Y8GaAl7O24 [P-1]
functional: DFT-r2SCAN
cell volume per atom: 10 Å3/atom

Tb(SeO3)Br [Pnma]
functional: r2SCAN+rVV10
incompressibility: 49 GPa

Mg8ZnN6 [P63/mcm], Zn-site Cu (CuZn)
functional: the study of a defect (r2SCAN, against HSE06's band edges)
defect formation energy at mid-gap under the most favorable growth conditions: 2.03 eV

Na2Zn2S3 [P21/c]
functional: DFT-HSE06
calculated Eg: 3.2 eV
experiment: Na2Zn2S3 (C2/c): band gap = 3.6 eV (powder, diffuse reflectance)

Sc2TeSe2 [Fddd]
functional: DFT-HSE06
cell volume per atom: 26 Å3/atom

OsAsSe [P21/c], (100) surface
functional: DFT-r2SCAN
valence band maximum below the vacuum level: 5.2 eV

Ca [Im-3m]
functional: r2SCAN+rVV10
cell volume per atom: 43 Å3/atom
experiment: Ca (Fm-3m): volume = 43.63 Å³/atom (299 K, diffraction)

1T-TiSe2
functional: r2SCAN+rVV10
exfoliation energy normalised by in-plane area: 21.77 meV/Å²
exfoliation energy E_exf (dispersion term omitted): 5.3 meV/Å²

Fe3Rh4Si [I4/mmm]
functional: DFT-r2SCAN
shear modulus of elasticity: 88 GPa
elastic modulus: 233 GPa

Ca3InO [Pm-3m], (100)-oriented surface
functional: DFT-r2SCAN
remark: on the Ca2O side of (100), next to Ca and In
r2SCAN final-state (FS) energy of H2 split into neighbouring adsorbates: -0.75 eV

Hf2CoCuGe2 [Pmc21]
functional: DFT-r2SCAN
incompressibility: 154 GPa

SrCuScS3 [Cmcm]
functional: DD-RSH-CAM with spin-orbit coupling
calculated DD-RSH-CAM minimum direct gap minus fundamental gap: 0.26 eV

BaS3 [P-421m]
functional: r2SCAN+rVV10
crystallographic density Dx: 3.95 g/cm³
E_compound − E_competing phases: -53 meV per atom
energy of cohesion: 4.19 eV/atom
experiment: density = 3.94 g/cm³

LaSiTe3 [R-3]
functional: DFT-r2SCAN
cell volume per atom: 38 Å3/atom

YPd7Au4 [P4/mmm]
functional: DFT-r2SCAN
cell volume per atom: 17 Å3/atom

CaPtIn [Pnma], (210)-oriented surface
functional: RPBE
remark: on (210), O next to Ca, H to Pt
RPBE activation energy for H2O* dissociation: 0.31 eV
RPBE energy of the H2O dissociation transition state relative to the gas-phase molecule and clean surface: -0.254 eV
DFT-RPBE energy of side-by-side H2O dissociation products: -0.86 eV

Y3NiRh [P21/m]
functional: DFT-r2SCAN
crystallographic density Dx: 6.17 g/cm³
E_compound − E_competing phases: 35 meV per atom
energy of cohesion: 5.00 eV/atom
density of states at the Fermi level: 0.70 per eV per atom

K2Re3S6 [C2/c]
functional: r2SCAN+rVV10
net magnetization: 0.0 μ_B/atom

NiAsO3 [P1], interstitial Cu atom (Cu_i)
functional: DFT-r2SCAN
remark: may include the filling of a band
Eb of one added Cu atom: -2.57 eV

Au2S [Pn-3m], (221)-oriented surface
functional: DFT-r2SCAN
surface energy per unit area: 0.6 J/m2

Hf4CO [P21/c], native O interstitial (O_i)
functional: DFT-r2SCAN
Eb of one added O atom: 4.99 eV
relaxation volume of one O interstitial: 0.1 Å3
ΔM_tot of the cell on adding one O atom: 0.00 μ_B

face-centered cubic Re, (111)-oriented surface
functional: DFT-r2SCAN
workfunction: 5.2 eV
experiment: Re (P63/mmc): work function = 4.95 eV

MgH2 [Pbca]
functional: DFT-HSE06
calculated minimum vertical gap between the valence and conduction bands: 2.98 eV

Ag2Ti6O13 [C2/m], no spin
functional: DFT-r2SCAN
crystallographic density Dx: 4.64 g/cm³
energy of cohesion: 6.24 eV/atom

Au4Sn [C2/m]
functional: r2SCAN+rVV10
incompressibility: 131 GPa

Sc2Ge3O9 [P63/mcm]
functional: DFT-r2SCAN
cell volume per atom: 13 Å3/atom

BiOsSb14Te24 [Cm]
functional: r2SCAN+rVV10
ΔHf: -0.1 eV/atom

Ti2NbO5 [C2/m], (010)-oriented surface
functional: DFT-r2SCAN
workfunction: 3.1 eV

zircon-type ScAsO4
functional: a search for surface states (r2SCAN)
calculated extent of unoccupied surface states into the band gap: 0.15 eV
calculated extent of occupied surface states into the band gap: 0.35 eV
calculated portion of the bandgap spanned by surface states: 0.50 eV

FeSi-type RuGe
functional: DFT-r2SCAN
elongation of the Wulff shape: 1
equilibrium crystal shape (ECS) flatness: 1
Wulff-averaged surface energy: 1.805 J/m2
5 nm particle formation energy: -0.062 eV/atom

Fe64Si63Sb [Pm-3m], no spin
functional: DFT-r2SCAN
cell volume per atom: 10 Å3/atom

YAgO2 [P63/mmc]
functional: the study of doping limits (r2SCAN, against HSE06's band edges)
E_CBM − E_pin for n-type doping: 1.43 eV
p-type dopability limit above the valence band edge: 0.27 eV
lower of the two doping limits, each measured into the gap from its band edge: 0.27 eV